| formula | space group | system | experimental value | functional | result |
|---|---|---|---|---|---|
| Sc₄AsTeSeS | Imma, orthorhombic | Imma-type order, 100% pairs of dissimilar atoms | - | HSE06 | computed band gap 0.00 eV |
| orthorhombic ScZrNO$_2$ | I2$_1$2$_1$2$_1$ | P = 8 GPa | - | HSE06+BSE | index of refraction at 589 nm (excitons included) 2.503 |
| cubic ZrFeCo$_4$ | F$\bar{4}$3m | -2.4% (001) biaxial strain | - | GAM | near-Fermi-level density of states (DOS, window half-width ≈ 0.2 eV) 1.064 states/eV per atom; spin polarization around the Fermi energy -66.02 %; maximum site-projected spin moment 2.922 μ_B |
| cubic HfO2 | Fm-3m | - | volume = 11.15 Å³/atom (diffraction) | HSE06 | volume per atom 10.8 Å^3/atom |
| trigonal Tm$_2$O$_2$Te | P$\bar{3}$m1 | - | - | SCAN+rVV10 | magnetization M 0.71 Bohr magnetons per atom |
| tetragonal Hf$_2$Fe$_2$Ir$_2$TlGa | P$\bar{4}$m2 | - | - | PBEsol | power reflection coefficient at 589 nm 55.76 %; refractive index n (λ = 589 nm) 4.152; 589 nm extinction coefficient 3.316; refractive index n (λ = 193 nm) 1.831; 193 nm extinction coefficient 2.375 |
| triclinic Al$_5$GaN$_5$As | P1 | - | - | RS-DDH+SOC | computed band gap 2.09 eV |
| monoclinic ordered NaLiMg$_{0.5}$Zn$_{0.5}$Te$_2$ | Cm | uniaxial [010] strain of +3.6% | - | PBE0 | computed band gap 2.50 eV |